Relaxed structures from a DFT study of interstitial Cr in Sb2Se3 (Pnma)

They can include metastable forms and reference structures, such as a clean host or a free molecule. Learned potentials proposed many of the starting structures, and made any amorphous part.

A periodic cell (CrSb24Se36, charge -3, atomic moments summing to 2.7 μB), relaxed in r2SCAN+rVV10:
61
Lattice="0 0 -11.609 0 -11.9659 0 -12.0115 0 0" pbc="T T T"
Se -10.345 -8.884 -11.121
Se -10.357 -1.085 -11.142
Sb -4.221 -1.08 -11.114
Sb -4.185 -8.897 -10.969
Se -10.476 -4.955 -11.012
Sb -4.267 -4.912 -11.006
Se -6.67 -0.926 -10.233
Sb -0.286 -10.373 -10.13
Se -6.639 -8.989 -10.146
Se -6.697 -4.981 -10.078
Sb -0.245 -7.405 -10.048
Sb -11.715 -2.929 -9.996
Se -3.339 -10.968 -9.338
Se -3.613 -2.928 -9.282
Se -3.534 -6.956 -9.223
Se -9.469 -10.932 -8.067
Se -9.53 -2.953 -8.098
Se -9.539 -7.027 -8.04
Sb -5.849 -6.862 -7.544
Sb -6.068 -2.785 -7.473
Sb -6.933 -11.716 -7.402
Se -0.651 -4.927 -7.258
Se -0.687 -0.931 -7.216
Cr -4.275 -10.863 -7.088
Se -0.573 -9.028 -7.13
Sb -10.212 -5.022 -6.419
Se -4.532 -4.883 -6.436
Se -4.313 -1.194 -6.299
Sb -10.268 -1.014 -6.329
Sb -10.144 -8.901 -6.226
Se -4.4 -8.605 -6.246
Sb -1.833 -10.936 -5.466
Sb -1.692 -6.896 -5.352
Sb -1.669 -2.932 -5.356
Se -7.454 -6.938 -5.102
Se -7.503 -2.984 -5.08
Se -7.497 -11.027 -4.899
Se -11.287 -6.935 -4.283
Se -11.31 -2.938 -4.255
Se -11.098 -10.965 -3.91
Sb -6.25 -4.963 -3.756
Sb -6.152 -8.883 -3.641
Se -2.492 -8.924 -3.577
Se -2.445 -4.977 -3.502
Sb -6.166 -1.045 -3.52
Se -2.472 -0.964 -3.508
Sb -0.151 -9.024 -2.37
Se -8.423 -8.884 -2.279
Se -8.485 -4.957 -2.261
Se -8.453 -1.041 -2.223
Sb -0.16 -0.95 -2.183
Sb -0.252 -4.928 -1.869
Se -5.355 -10.931 -1.568
Se -5.321 -6.964 -1.5
Se -5.37 -2.984 -1.408
Se -1.519 -10.868 -0.817
Se -1.603 -6.918 -0.69
Se -1.524 -2.986 -0.623
Sb -7.711 -10.917 -0.408
Sb -7.685 -6.953 -0.378
Sb -7.943 -2.99 -0.364

A periodic cell (CrSb24Se36, charge -1, atomic moments summing to 2.7 μB), relaxed in r2SCAN+rVV10 with forces of up to 0.13 eV/Å left:
61
Lattice="0 0 -11.609 0 -11.9659 0 -12.0115 0 0" pbc="T T T"
Sb -3.971 -1.077 -11.602
Sb -4.192 -8.809 -11.227
Cr -5.883 -11.288 -11.079
Sb -4.217 -4.936 -11.102
Se -10.445 -5.033 -10.965
Se -10.49 -8.987 -10.902
Se -10.575 -1.087 -10.941
Se -6.622 -8.982 -10.195
Se -6.642 -5.003 -10.117
Se -7.061 -1.045 -9.762
Sb -11.736 -10.997 -9.592
Sb -11.701 -6.972 -9.596
Sb -11.743 -3.095 -9.611
Se -3.671 -10.946 -9.537
Se -3.526 -2.855 -9.462
Se -3.432 -6.915 -9.326
Se -9.535 -10.976 -8.041
Se -9.506 -6.989 -8.046
Se -9.564 -3.056 -8.046
Sb -5.731 -2.801 -7.926
Sb -5.692 -10.891 -7.676
Sb -5.601 -6.926 -7.654
Se -0.634 -8.98 -7.28
Se -0.639 -1.021 -7.277
Se -0.645 -4.989 -7.206
Se -4.447 -0.922 -6.483
Se -4.381 -8.93 -6.388
Se -4.45 -4.93 -6.433
Sb -10.25 -1.042 -6.263
Sb -10.26 -8.99 -6.246
Sb -10.238 -5.034 -6.204
Sb -1.713 -10.944 -5.301
Sb -1.73 -6.947 -5.314
Sb -1.713 -3.014 -5.335
Se -7.51 -6.983 -5.188
Se -7.58 -2.963 -5.207
Se -7.46 -10.985 -5.138
Se -11.33 -10.984 -4.299
Se -11.331 -7.01 -4.311
Se -11.343 -2.996 -4.281
Sb -6.391 -4.96 -3.953
Sb -6.244 -9.036 -3.684
Sb -6.298 -0.968 -3.73
Se -2.418 -8.952 -3.496
Se -2.443 -4.996 -3.502
Se -2.448 -1.004 -3.536
Se -8.535 -9.01 -2.281
Se -8.561 -1.056 -2.278
Se -8.512 -4.943 -2.239
Sb -0.206 -5.015 -1.99
Sb -0.274 -0.984 -1.961
Sb -0.24 -8.936 -1.92
Se -5.09 -10.948 -1.83
Se -5.365 -6.929 -1.547
Se -5.357 -2.962 -1.429
Se -1.453 -3.039 -0.676
Se -1.461 -10.916 -0.599
Se -1.467 -6.954 -0.596
Sb -8.384 -11.063 -0.5
Sb -7.753 -6.969 -0.506
Sb -7.728 -2.972 -0.272

A periodic cell (CrSb24Se36, charge +1, atomic moments summing to 3.8 μB), relaxed in r2SCAN+rVV10 with forces of up to 0.11 eV/Å left:
61
Lattice="0 0 -11.609 0 -11.9659 0 -12.0115 0 0" pbc="T T T"
Sb -4.254 -8.955 -11.207
Sb -4.257 -4.94 -11.224
Sb -4.233 -0.908 -11.208
Se -10.5 -5.004 -11.007
Se -10.466 -8.992 -10.86
Se -10.468 -1.018 -10.86
Se -6.624 -4.95 -10.16
Se -6.658 -8.929 -10.136
Se -6.634 -0.977 -10.147
Sb -11.743 -6.915 -9.56
Sb -11.76 -3.076 -9.563
Sb -11.815 -10.976 -9.464
Se -3.432 -6.939 -9.408
Se -3.428 -2.953 -9.412
Se -3.534 -10.923 -9.349
Se -9.518 -10.972 -8.109
Se -9.511 -6.95 -8.118
Se -9.515 -3.045 -8.127
Sb -5.734 -10.914 -7.831
Sb -5.603 -6.89 -7.841
Sb -5.594 -2.961 -7.836
Se -0.635 -8.903 -7.391
Se -0.622 -1.074 -7.402
Se -0.659 -4.984 -7.279
Se -4.521 -8.917 -6.461
Se -4.51 -0.926 -6.454
Se -4.426 -4.922 -6.442
Sb -10.255 -8.952 -6.313
Sb -10.261 -5.003 -6.267
Sb -10.242 -1.07 -6.322
Sb -1.869 -10.966 -5.553
Se -7.592 -10.976 -5.225
Se -7.55 -6.985 -5.246
Sb -1.716 -7.012 -5.223
Se -7.543 -2.996 -5.249
Sb -1.711 -2.951 -5.24
Se -11.387 -10.982 -4.573
Se -11.309 -7.01 -4.31
Se -11.294 -2.977 -4.34
Sb -6.361 -8.975 -3.94
Sb -6.382 -4.989 -3.854
Sb -6.355 -1.004 -3.932
Se -2.465 -9.159 -3.579
Se -2.42 -0.803 -3.55
Se -2.459 -4.968 -3.505
Cr -0.909 -10.932 -2.599
Se -8.542 -8.958 -2.277
Se -8.558 -4.957 -2.295
Se -8.534 -0.96 -2.279
Sb -0.258 -4.943 -1.88
Sb -11.729 -8.69 -1.596
Se -5.359 -6.949 -1.56
Se -5.355 -2.954 -1.564
Sb -11.721 -1.223 -1.634
Se -5.348 -10.933 -1.522
Se -1.496 -6.954 -0.664
Se -1.502 -2.898 -0.682
Sb -7.733 -6.961 -0.493
Sb -7.727 -2.973 -0.495
Sb -7.712 -10.951 -0.44
Se -1.599 -10.808 -0.311

A periodic cell (CrSb24Se36, charge +1, atomic moments summing to 3.9 μB), relaxed in r2SCAN+rVV10:
61
Lattice="0 0 -11.609 0 -11.9659 0 -12.0115 0 0" pbc="T T T"
Sb -4.091 -8.953 -11.196
Sb -4.259 -4.961 -11.177
Sb -4.267 -0.977 -11.178
Se -10.507 -4.985 -10.955
Se -10.511 -1.057 -10.96
Se -10.429 -9.013 -10.814
Se -6.584 -8.982 -10.259
Se -6.634 -4.996 -10.115
Se -6.639 -0.991 -10.107
Sb -11.748 -11.058 -9.578
Sb -11.746 -6.946 -9.58
Sb -11.705 -3.015 -9.593
Se -3.442 -10.95 -9.369
Se -3.439 -6.981 -9.368
Se -3.449 -2.987 -9.369
Cr -8.689 -8.979 -8.88
Se -9.543 -11.137 -8.031
Se -9.544 -6.811 -8.022
Se -9.549 -2.992 -7.981
Sb -5.615 -10.934 -7.759
Sb -5.609 -6.957 -7.755
Sb -5.628 -2.963 -7.83
Se -0.629 -8.963 -7.29
Se -0.643 -4.967 -7.222
Se -0.637 -0.996 -7.217
Se -4.432 -8.942 -6.4
Se -4.454 -4.955 -6.432
Se -4.453 -0.969 -6.439
Sb -10.29 -8.972 -6.171
Sb -10.302 -4.892 -6.094
Sb -10.293 -1.096 -6.094
Sb -1.745 -10.959 -5.353
Sb -1.751 -6.926 -5.355
Sb -1.816 -2.958 -5.276
Se -7.531 -11.001 -5.213
Se -7.527 -7.016 -5.207
Se -7.536 -3.025 -5.214
Se -11.375 -10.945 -4.268
Se -11.375 -6.984 -4.28
Se -11.396 -2.978 -4.261
Sb -6.366 -9.004 -3.841
Sb -6.372 -5.014 -3.829
Sb -6.376 -1.029 -3.84
Se -2.497 -8.954 -3.53
Se -2.49 -4.976 -3.506
Se -2.497 -0.956 -3.505
Se -8.552 -8.99 -2.275
Se -8.553 -4.983 -2.271
Se -8.551 -1.02 -2.273
Sb -0.321 -8.93 -2.067
Sb -0.309 -4.941 -1.885
Sb -0.318 -0.953 -1.893
Se -5.334 -10.981 -1.531
Se -5.334 -6.976 -1.543
Se -5.36 -2.993 -1.502
Se -1.473 -10.888 -0.588
Se -1.48 -6.958 -0.596
Se -1.554 -2.945 -0.601
Sb -7.725 -10.998 -0.501
Sb -7.718 -6.992 -0.505
Sb -7.738 -3.011 -0.446

A periodic cell (CrSb24Se36, charge +4, net moment 2 μB), relaxed in HSE06:
61
Lattice="0 0 -11.609 0 -11.9659 0 -12.0115 0 0" pbc="T T T"
Sb -4.336 -4.994 -11.254
Sb -4.426 -9.044 -11.096
Sb -4.448 -0.959 -11.11
Se -10.478 -4.994 -10.863
Se -10.313 -0.787 -10.854
Se -10.292 -9.221 -10.822
Se -6.757 -5.016 -10.267
Cr -8.5 -10.99 -10.107
Sb -0.03 -10.978 -10.07
Se -6.818 -9.034 -9.98
Se -6.82 -0.975 -9.963
Se -3.479 -10.985 -9.366
Se -3.616 -7.005 -9.444
Sb -11.565 -6.94 -9.415
Sb -11.56 -3.028 -9.43
Se -3.63 -2.997 -9.449
Se -9.399 -6.997 -7.951
Se -9.402 -2.953 -7.962
Se -9.349 -10.961 -7.797
Sb -5.579 -10.958 -7.713
Sb -5.643 -6.945 -7.701
Sb -5.652 -3.018 -7.689
Se -0.505 -4.978 -7.479
Se -0.562 -8.943 -7.212
Se -0.572 -0.98 -7.212
Se -4.443 -8.894 -6.396
Se -4.416 -4.978 -6.427
Se -4.448 -1.046 -6.405
Sb -10.177 -4.964 -6.314
Sb -10.283 -1.085 -6.055
Sb -10.285 -8.845 -6.037
Sb -1.648 -10.92 -5.484
Se -7.519 -11.023 -5.341
Sb -1.744 -6.958 -5.26
Sb -1.746 -2.9 -5.29
Se -7.531 -6.956 -5.159
Se -7.539 -3.101 -5.16
Se -11.378 -10.95 -4.291
Se -11.354 -6.911 -4.279
Se -11.371 -3.007 -4.28
Sb -6.363 -8.986 -3.951
Sb -6.375 -1.066 -3.949
Sb -6.345 -5.025 -3.749
Se -2.461 -8.941 -3.573
Se -2.477 -0.961 -3.581
Se -2.446 -4.951 -3.507
Se -8.635 -8.982 -2.475
Se -8.641 -1.048 -2.469
Se -8.557 -5.018 -2.246
Sb -0.312 -8.837 -2.079
Sb -0.316 -1.041 -2.105
Sb -0.374 -4.934 -1.83
Se -5.383 -10.992 -1.657
Se -5.453 -7.074 -1.525
Se -5.455 -2.942 -1.507
Sb -7.83 -11.001 -1.093
Se -1.517 -10.917 -0.728
Se -1.473 -6.975 -0.561
Se -1.468 -2.881 -0.569
Sb -7.784 -6.958 -0.457
Sb -7.796 -3.107 -0.455

A periodic cell (CrSb24Se36, charge +3, net moment 3 μB), relaxed in HSE06:
61
Lattice="0 0 -11.609 0 -11.9659 0 -12.0115 0 0" pbc="T T T"
Sb -4.346 -4.989 -11.265
Sb -4.405 -9.034 -11.09
Sb -4.433 -0.955 -11.097
Se -10.327 -9.207 -10.902
Se -10.467 -4.992 -10.902
Se -10.34 -0.788 -10.905
Cr -8.516 -10.99 -10.228
Se -6.742 -5.015 -10.233
Se -6.815 -9.039 -10.021
Se -6.826 -0.963 -10.003
Sb -11.751 -10.966 -9.547
Sb -11.527 -6.953 -9.45
Sb -11.524 -3.015 -9.457
Se -3.62 -7.022 -9.438
Se -3.635 -2.978 -9.446
Se -3.502 -10.982 -9.344
Se -9.595 -10.965 -7.961
Se -9.393 -7.001 -7.96
Se -9.396 -2.948 -7.963
Sb -5.616 -10.954 -7.728
Sb -5.661 -6.947 -7.723
Sb -5.669 -3.01 -7.716
Se -0.489 -4.981 -7.491
Se -0.596 -8.918 -7.224
Se -0.601 -1.008 -7.218
Se -4.421 -4.974 -6.465
Se -4.458 -8.904 -6.418
Se -4.461 -1.031 -6.427
Sb -10.201 -4.969 -6.271
Sb -10.294 -8.846 -6.074
Sb -10.291 -1.083 -6.085
Sb -1.676 -10.923 -5.423
Se -7.47 -11.029 -5.262
Sb -1.74 -6.94 -5.273
Sb -1.747 -2.939 -5.278
Se -7.52 -6.969 -5.172
Se -7.526 -3.098 -5.175
Se -11.384 -10.95 -4.294
Se -11.342 -6.913 -4.331
Se -11.353 -3.022 -4.335
Sb -6.308 -9.002 -3.961
Sb -6.309 -1.066 -3.962
Sb -6.359 -5.028 -3.761
Se -2.472 -8.915 -3.585
Se -2.489 -0.985 -3.589
Se -2.45 -4.957 -3.499
Se -8.594 -8.951 -2.49
Se -8.597 -1.083 -2.491
Se -8.55 -5.018 -2.248
Sb -0.377 -8.928 -1.976
Sb -0.385 -0.935 -1.991
Sb -0.371 -4.929 -1.823
Se -5.347 -10.994 -1.7
Se -5.44 -7.051 -1.487
Se -5.444 -2.966 -1.469
Sb -7.798 -11.004 -1.165
Se -1.551 -10.913 -0.654
Se -1.5 -2.892 -0.56
Se -1.494 -6.959 -0.549
Sb -7.78 -6.97 -0.445
Sb -7.798 -3.099 -0.447

A periodic cell (CrSb24Se36, charge +2, net moment 4 μB), relaxed in HSE06:
61
Lattice="0 0 -11.609 0 -11.9659 0 -12.0115 0 0" pbc="T T T"
Sb -4.311 -4.858 -11.29
Sb -4.259 -8.861 -11.128
Sb -4.439 -0.851 -11.122
Se -10.369 -9.242 -10.882
Se -10.492 -5.04 -10.906
Se -10.545 -1.042 -10.947
Se -6.713 -4.944 -10.251
Cr -8.436 -10.85 -10.107
Se -6.608 -8.832 -10.052
Se -6.806 -0.922 -10
Sb -11.76 -11.072 -9.575
Sb -11.668 -3.063 -9.573
Se -3.484 -10.905 -9.368
Sb -11.557 -7.017 -9.449
Se -3.5 -6.875 -9.425
Se -3.615 -2.907 -9.448
Se -9.426 -7.072 -7.962
Se -9.533 -3.02 -8.007
Se -9.663 -11.059 -7.931
Sb -5.599 -10.884 -7.772
Sb -5.593 -6.896 -7.795
Sb -5.663 -2.958 -7.746
Se -0.569 -5.11 -7.385
Se -0.621 -8.999 -7.208
Se -0.651 -1.058 -7.207
Se -4.483 -0.966 -6.458
Se -4.446 -8.861 -6.442
Se -4.428 -4.898 -6.439
Sb -10.244 -5.031 -6.283
Sb -10.332 -1.189 -6.103
Sb -10.323 -8.94 -6.049
Sb -1.713 -10.993 -5.399
Se -7.487 -10.971 -5.278
Sb -1.745 -6.999 -5.337
Sb -1.775 -3.005 -5.275
Se -7.534 -6.935 -5.192
Se -7.556 -3.032 -5.198
Se -11.411 -11.015 -4.28
Se -11.374 -7 -4.312
Se -11.379 -3.094 -4.329
Sb -6.336 -8.953 -3.957
Sb -6.338 -1.008 -3.978
Sb -6.385 -4.98 -3.806
Se -2.501 -8.973 -3.581
Se -2.514 -1.054 -3.576
Se -2.481 -5.023 -3.516
Se -8.583 -8.916 -2.466
Se -8.596 -1.019 -2.464
Se -8.541 -4.976 -2.239
Sb -0.399 -8.994 -2.022
Sb -0.403 -4.997 -1.869
Sb -0.402 -1.012 -1.936
Se -5.339 -10.925 -1.672
Se -5.394 -6.965 -1.511
Se -5.44 -2.902 -1.476
Sb -7.788 -10.947 -1.101
Se -1.573 -10.975 -0.659
Se -1.493 -7.019 -0.571
Se -1.577 -2.995 -0.58
Sb -7.806 -3.032 -0.465
Sb -7.708 -6.921 -0.401

A periodic cell (CrSb24Se36, charge +1, net moment 5 μB), relaxed in HSE06:
61
Lattice="0 0 -11.609 0 -11.9659 0 -12.0115 0 0" pbc="T T T"
Sb -4.269 -8.945 -11.123
Sb -4.271 -0.855 -11.118
Se -10.505 -9.028 -10.989
Se -10.51 -5.042 -10.958
Se -10.507 -1.053 -10.983
Sb -4.195 -4.91 -10.822
Se -6.627 -8.902 -10.092
Se -6.641 -4.927 -10.083
Se -6.63 -0.951 -10.087
Sb -11.657 -11.02 -9.664
Sb -11.662 -7.036 -9.617
Sb -11.659 -3.035 -9.598
Se -3.497 -10.897 -9.308
Se -3.487 -6.949 -9.25
Se -3.48 -2.896 -9.249
Se -9.555 -11 -8.05
Se -9.54 -7.027 -8.041
Se -9.531 -3.022 -8.035
Sb -5.669 -10.889 -7.769
Sb -5.693 -6.915 -7.734
Sb -5.687 -2.89 -7.73
Se -0.664 -9.012 -7.282
Se -0.659 -5.008 -7.304
Se -0.66 -1.002 -7.293
Se -4.513 -8.896 -6.422
Se -4.561 -4.899 -6.385
Se -4.511 -0.909 -6.418
Sb -10.299 -9.036 -6.259
Sb -10.321 -5.042 -6.266
Sb -10.304 -1.039 -6.26
Sb -1.718 -7.083 -5.449
Sb -1.722 -2.93 -5.422
Sb -1.758 -10.985 -5.335
Se -7.628 -10.941 -5.189
Se -7.604 -7.024 -5.187
Se -7.605 -2.907 -5.183
Se -11.396 -7.016 -4.364
Se -11.389 -3.002 -4.364
Se -11.397 -10.995 -4.339
Sb -6.478 -4.959 -3.96
Sb -6.442 -8.982 -3.82
Sb -6.446 -0.932 -3.82
Se -2.521 -8.985 -3.59
Se -2.36 -4.998 -3.638
Se -2.521 -1.014 -3.581
Se -8.53 -8.95 -2.184
Se -8.523 -4.932 -2.221
Se -8.543 -0.924 -2.187
Cr -4.325 -4.897 -2.063
Sb -0.388 -8.958 -2.015
Sb -0.384 -0.991 -2.012
Sb -0.292 -4.977 -1.944
Se -5.406 -7.114 -1.525
Se -5.422 -2.728 -1.51
Se -5.369 -10.907 -1.411
Se -1.542 -10.954 -0.661
Se -1.537 -6.947 -0.663
Se -1.532 -2.995 -0.66
Sb -7.755 -6.924 -0.453
Sb -7.743 -10.926 -0.369
Sb -7.769 -2.947 -0.445

A periodic cell (CrSb24Se36, net moment 4 μB), relaxed in HSE06:
61
Lattice="0 0 -11.609 0 -11.9659 0 -12.0115 0 0" pbc="T T T"
Sb -4.292 -8.939 -11.228
Sb -4.288 -4.96 -11.219
Sb -4.283 -0.949 -11.214
Se -10.492 -4.968 -10.975
Se -10.482 -8.997 -10.84
Se -10.39 -1.021 -10.832
Se -6.634 -8.97 -10.181
Se -6.645 -4.987 -10.19
Se -6.669 -1.038 -10.169
Sb -11.672 -6.893 -9.511
Sb -11.667 -3.082 -9.473
Sb -11.717 -11.003 -9.447
Se -3.564 -10.968 -9.404
Se -3.493 -6.97 -9.442
Se -3.477 -3.005 -9.415
Se -9.491 -10.97 -8.054
Se -9.489 -6.902 -8.091
Se -9.476 -2.984 -8.049
Sb -5.717 -10.968 -7.877
Sb -5.64 -6.915 -7.874
Sb -5.595 -2.971 -7.857
Se -0.594 -8.896 -7.438
Se -0.597 -4.895 -7.345
Se -0.588 -1.048 -7.319
Se -4.559 -8.953 -6.553
Se -4.468 -4.963 -6.488
Se -4.506 -0.956 -6.498
Sb -10.277 -8.908 -6.298
Sb -10.238 -1.041 -6.259
Sb -10.287 -4.967 -6.204
Sb -1.849 -10.872 -5.546
Sb -1.815 -6.94 -5.281
Se -7.548 -11.014 -5.214
Se -7.53 -7.034 -5.228
Se -7.534 -3.03 -5.208
Sb -1.668 -2.816 -5.241
Se -11.418 -10.875 -4.576
Se -11.393 -6.955 -4.444
Se -11.29 -2.977 -4.351
Sb -6.301 -9.017 -3.977
Sb -6.393 -5.022 -3.855
Sb -6.376 -1.038 -3.878
Se -2.598 -8.977 -3.727
Se -2.443 -4.95 -3.551
Se -2.358 -0.679 -3.563
Cr -0.883 -10.548 -2.543
Se -8.437 -9.03 -2.309
Se -8.536 -5.023 -2.302
Se -8.509 -1.004 -2.276
Sb -0.328 -5.006 -1.837
Sb -11.462 -8.356 -1.611
Se -5.375 -3.009 -1.577
Se -5.34 -10.993 -1.526
Se -5.381 -6.991 -1.542
Sb -0.02 -1.107 -1.38
Se -1.507 -6.988 -0.648
Se -1.584 -3.04 -0.618
Sb -7.697 -11.015 -0.486
Sb -7.765 -7.019 -0.55
Sb -7.712 -3.023 -0.497
Se -1.552 -11.304 -0.285

A periodic cell (CrSb24Se36, charge -1, net moment 3 μB), relaxed in HSE06:
61
Lattice="0 0 -11.609 0 -11.9659 0 -12.0115 0 0" pbc="T T T"
Sb -4.216 -8.995 -11.193
Sb -4.252 -4.948 -11.207
Sb -4.207 -0.888 -11.188
Se -10.538 -4.994 -10.969
Se -10.496 -9.042 -10.912
Se -10.5 -0.937 -10.867
Se -6.608 -4.961 -10.168
Se -6.633 -8.922 -10.133
Se -6.625 -0.996 -10.135
Sb -11.971 -10.965 -9.69
Sb -11.71 -6.92 -9.518
Sb -11.741 -3.076 -9.518
Se -3.442 -6.927 -9.396
Se -3.451 -2.978 -9.398
Se -3.624 -10.926 -9.322
Se -9.593 -10.956 -8.159
Se -9.5 -6.996 -8.145
Se -9.511 -2.992 -8.149
Sb -5.587 -6.892 -7.859
Sb -5.592 -2.961 -7.856
Sb -5.813 -10.911 -7.847
Se -0.666 -8.871 -7.351
Se -0.619 -4.984 -7.419
Se -0.645 -1.073 -7.391
Se -4.563 -8.935 -6.495
Se -4.562 -0.919 -6.495
Sb -10.278 -8.979 -6.395
Se -4.473 -4.922 -6.444
Sb -10.267 -1.023 -6.411
Sb -10.323 -4.981 -6.248
Sb -1.845 -10.963 -5.495
Sb -1.73 -2.889 -5.269
Se -7.586 -10.986 -5.172
Sb -1.724 -7.067 -5.223
Se -7.552 -7.006 -5.185
Se -7.555 -3.001 -5.188
Se -11.412 -10.971 -4.573
Se -11.301 -3.029 -4.504
Se -11.316 -6.926 -4.423
Sb -6.332 -8.985 -3.937
Sb -6.347 -1.02 -3.923
Sb -6.395 -5.003 -3.819
Se -2.42 -9.154 -3.582
Se -2.36 -0.824 -3.574
Se -2.451 -4.938 -3.537
Cr -0.751 -10.922 -2.427
Se -8.533 -4.966 -2.259
Se -8.433 -9 -2.247
Se -8.443 -0.942 -2.234
Sb -0.358 -4.908 -1.817
Sb -11.541 -8.487 -1.638
Sb -11.583 -1.381 -1.616
Se -5.294 -10.936 -1.455
Se -5.37 -6.952 -1.535
Se -5.365 -2.962 -1.537
Se -1.514 -6.979 -0.688
Se -1.549 -2.866 -0.653
Sb -7.728 -6.985 -0.497
Sb -7.714 -2.971 -0.486
Sb -7.652 -10.954 -0.388
Se -1.74 -10.893 -0.213

A periodic cell (CrSb24Se36, charge -2, net moment 4 μB), relaxed in HSE06:
61
Lattice="0 0 -11.609 0 -11.9659 0 -12.0115 0 0" pbc="T T T"
Se -10.253 -1.493 -11.479
Sb -4.323 -8.89 -11.158
Se -10.346 -8.837 -11.187
Sb -4.276 -4.953 -11.168
Se -10.442 -5.125 -11.083
Sb -4.249 -0.941 -11.104
Cr -10.111 -11.218 -10.343
Se -6.7 -8.903 -10.14
Se -6.614 -4.954 -10.079
Se -6.65 -0.989 -10.133
Sb -0.101 -2.563 -10.048
Sb -11.572 -7.027 -9.813
Sb -0.683 -11.686 -9.708
Se -3.479 -6.949 -9.356
Se -3.482 -2.943 -9.351
Se -3.721 -10.872 -9.313
Se -9.586 -2.967 -8.062
Se -9.496 -6.982 -8.043
Se -9.361 -10.998 -7.911
Sb -5.597 -6.883 -7.771
Sb -5.832 -10.869 -7.706
Sb -5.62 -2.923 -7.74
Se -0.619 -8.985 -7.189
Se -0.647 -5.015 -7.171
Se -0.572 -0.997 -7.073
Se -4.486 -8.921 -6.453
Se -4.474 -0.872 -6.482
Sb -10.232 -4.943 -6.358
Se -4.424 -4.907 -6.429
Sb -10.244 -8.998 -6.268
Sb -10.114 -1.069 -6.297
Sb -1.676 -10.949 -5.342
Sb -1.651 -6.979 -5.331
Sb -1.698 -3.102 -5.261
Se -7.469 -6.99 -5.123
Se -7.4 -2.961 -5.126
Se -7.44 -10.965 -5.042
Se -11.362 -10.935 -4.217
Se -11.351 -6.99 -4.202
Se -11.354 -3.02 -4.223
Sb -6.268 -8.939 -3.778
Sb -6.18 -1.011 -3.8
Sb -6.335 -4.999 -3.723
Se -2.502 -1.012 -3.567
Se -2.502 -8.979 -3.495
Se -2.443 -5.005 -3.471
Se -8.516 -4.943 -2.268
Se -8.345 -0.987 -2.27
Se -8.437 -8.946 -2.239
Sb -0.273 -0.97 -2.19
Sb -0.317 -8.927 -2.025
Sb -0.216 -5.042 -1.896
Se -5.295 -10.918 -1.462
Se -5.386 -6.91 -1.452
Se -5.228 -2.964 -1.509
Se -1.503 -11.02 -0.672
Se -1.538 -2.929 -0.702
Se -1.519 -6.965 -0.603
Sb -7.682 -10.934 -0.488
Sb -7.654 -2.952 -0.452
Sb -7.841 -6.936 -0.412

A periodic cell (CrSb24Se36, charge -3, net moment 3 μB), relaxed in HSE06:
61
Lattice="0 0 -11.609 0 -11.9659 0 -12.0115 0 0" pbc="T T T"
Sb -4.187 -1.014 -11.23
Sb -4.271 -8.979 -11.047
Sb -4.279 -4.942 -11.047
Se -10.556 -1.001 -11.027
Se -10.532 -8.943 -10.854
Se -10.547 -5.061 -10.812
Se -6.686 -9.061 -10.109
Se -6.689 -4.885 -10.084
Se -6.633 -0.952 -10.071
Sb -11.815 -11.034 -9.692
Sb -11.814 -2.911 -9.592
Se -3.54 -10.95 -9.29
Se -3.625 -6.974 -9.308
Sb -0.008 -6.984 -9.305
Se -3.587 -2.955 -9.293
Se -9.606 -10.981 -8.156
Se -9.594 -2.974 -8.152
Se -9.712 -6.997 -8.123
Sb -5.813 -11.03 -7.991
Sb -5.861 -2.858 -7.946
Sb -6.084 -6.953 -7.691
Se -0.702 -4.958 -7.463
Se -0.72 -9.006 -7.422
Se -0.687 -1.005 -7.416
Se -4.569 -4.993 -6.666
Se -4.564 -8.87 -6.625
Se -4.632 -0.969 -6.507
Sb -10.352 -9.011 -6.32
Sb -10.349 -4.982 -6.3
Sb -10.375 -1 -6.298
Se -7.774 -7.002 -5.618
Sb -1.889 -6.97 -5.338
Se -7.583 -10.94 -5.151
Sb -1.863 -10.934 -5.232
Se -7.618 -3.103 -5.208
Sb -1.866 -2.969 -5.234
Se -11.434 -6.959 -4.556
Se -11.431 -3.01 -4.474
Se -11.438 -10.979 -4.444
Sb -5.447 -9.456 -4.222
Sb -5.454 -4.542 -4.231
Sb -6.475 -1.061 -4.066
Se -2.471 -8.903 -3.586
Se -2.506 -5.029 -3.598
Se -2.568 -0.992 -3.534
Cr -6.686 -6.989 -3.449
Se -8.411 -8.776 -2.302
Se -8.371 -5.102 -2.268
Se -8.529 -1.022 -2.292
Sb -0.447 -0.976 -1.67
Sb -11.667 -8.421 -1.585
Se -5.315 -11.008 -1.455
Sb -11.712 -5.503 -1.515
Se -5.316 -2.925 -1.357
Se -5.429 -6.957 -1.271
Sb -7.714 -10.91 -0.608
Se -1.596 -10.95 -0.576
Se -1.647 -6.992 -0.632
Sb -7.743 -3.046 -0.537
Se -1.676 -2.88 -0.507
Sb -7.891 -6.969 -0.387
